Calculated properties

In the lab, CsYZnSe3 (Cmcm) shows a = 4.141, b = 15.815, c = 10.928 Å (153 K, diffraction, on the paper's own axes). When CsYZnSe3 [Cmcm] is calculated with optB86b-vdW, the length of lattice vector a is 4.133 Å, the cell length b is 15.770 Å and the c is 10.887 Å.